{"formula": "wurtzite ZnS", "sg": "P63mc", "xc": "rev-vdW-DF2", "electron effective mass [mₑ]": 0.18, "experimental value": "electron mass = 0.28 m_e (experimental value quoted from Madelung's 1992 compilation)"}
{"formula": "Hf3NbB8", "sg": "P6/mmm", "xc": "DFT-PBEsol", "bulk elastic modulus [GPa]": 274}